Computed values

1. CsCl-type PdLi (space group Pm-3m), +2% biaxial strain in the (001) plane: DFT (PBEsol) mean density of states in a window of roughly ±0.2 eV centred on E_F 0.337 states/eV per atom, mean Fermi speed 7.593 10⁵ m/s, strain energy E_s 2.518 meV per atom, mean in-plane stress σ_∥ (positive = tensile) 1.697 GPa
2. LiNbO3-type manganese metastannate, P = 2.5 GPa: RPBE (remark: doubtful) mean density of states in a window of roughly ±0.2 eV centred on E_F 0.076 states/eV per atom, spin polarisation in the vicinity of the Fermi level 78.69 %
3. Zr2S3Te (space group P3m1), on the lattice of Sn2S3Te: PBE+D3(BJ) (remark: doubtful) mean density of states in a window of roughly ±0.2 eV centred on E_F 0.184 states/eV per atom
4. Au3Co3Sn2 (space group Pmm2, no. 25): DFT (PBEsol) mean density of states in a window of roughly ±0.2 eV centred on E_F 1.134 states/eV per atom, spin polarisation in the vicinity of the Fermi level -61.94 %, max. atomic spin moment m_s 1.428 μB
5. Ag (space group Fm-3m): DFT (PBE) mean density of states in a window of roughly ±0.2 eV centred on E_F 0.275 states/eV per atom, mean Fermi speed 13.93 10⁵ m/s, shear modulus (VRH average) 27.53 GPa, polycrystalline Young's modulus (Hill) 75.04 GPa, elastic tensor component C11 110.9 GPa, elastic tensor component C12 81.27 GPa; vs expt.: shear modulus 29 GPa (polycrystal, cast block, average over directions, torsion), Young's modulus 76 GPa (fcc), C11 124 GPa (single crystal, 300 K), C12 93 GPa (cubic, single crystal, 298 K, adiabatic)
6. LuTaYZr (space group Pmm2, no. 25), P = 8 GPa: PW91 mean density of states in a window of roughly ±0.2 eV centred on E_F 0.923 states/eV per atom, mean Fermi speed 2.738 10⁵ m/s
7. 1T-TaS2 (space group P-3m1), at 2 GPa: PBE+D3(BJ) mean density of states in a window of roughly ±0.2 eV centred on E_F 0.446 states/eV per atom, mean Fermi speed 5.826 10⁵ m/s, Drude plasma energy ħω_p averaged over directions 5.002 eV, ħω_p,ab 5.757 eV, c-axis Drude plasma frequency 2.960 eV, (ρλ)_avg over directions 12.39 10⁻¹⁶ Ω m²; vs expt.: TaS2 (P63/mmc): plasma energy 2.98 eV (roughly, in the basal plane, from the integrated optical conductivity, on a single crystal); TaS2 (P63/mmc) at ambient pressure: plasma energy 2.98 eV (single crystal, in the basal plane, in-plane reflectivity)
8. CSn2 (space group Imma, no. 74), constrained to the Ge2C lattice: DFT-LDA mean density of states in a window of roughly ±0.2 eV centred on E_F 0.390 states/eV per atom
9. AgAuSSe (space group R3m, no. 160): DFT-LDA mean density of states in a window of roughly ±0.2 eV centred on E_F 0.774 states/eV per atom, mean Fermi speed 4.908 10⁵ m/s
10. Sr2MnFeO6 (space group P4/mmm), -0.75% biaxial strain in the (001) plane: DFT (PBEsol) mean density of states in a window of roughly ±0.2 eV centred on E_F 0.300 states/eV per atom, spin polarisation in the vicinity of the Fermi level 32.95 %, max. atomic spin moment m_s 2.764 μB, strain energy E_s 1.615 meV per atom, mean in-plane stress σ_∥ (positive = tensile) -2.610 GPa
11. MoN2W (space group P3m1, no. 156), +1.5% (11-20) biaxial strain, out-of-plane dimension fixed: DFT (PBEsol) mean density of states in a window of roughly ±0.2 eV centred on E_F 0.716 states/eV per atom
12. cubic Laves phase Co2Hf, NSP calculation: DFT (PBE) mean density of states in a window of roughly ±0.2 eV centred on E_F 1.431 states/eV per atom, energy relative to the ferromagnetically initialized state 5.83 meV per Co atom
13. alpha-tin: RPBE mean density of states in a window of roughly ±0.2 eV centred on E_F 0.087 states/eV per atom
14. Ge7Sn (space group R3, no. 146), +2.4% equibiaxial strain in (0001): DFT (PBE) mean density of states in a window of roughly ±0.2 eV centred on E_F 0.301 states/eV per atom, strain energy E_s 6.965 meV per atom, mean in-plane stress σ_∥ (positive = tensile) 1.976 GPa
15. AsBGaSb (space group Pmm2, no. 25), -1.5% [100] uniaxial strain: AM05 mean density of states in a window of roughly ±0.2 eV centred on E_F 0.060 states/eV per atom
16. MoN2Nb (space group P6_3/mmc, no. 194), +1.5% equibiaxial strain in (0001): DFT (PBE) mean density of states in a window of roughly ±0.2 eV centred on E_F 0.356 states/eV per atom, strain energy E_s 9.926 meV per atom, mean in-plane stress σ_∥ (positive = tensile) 9.748 GPa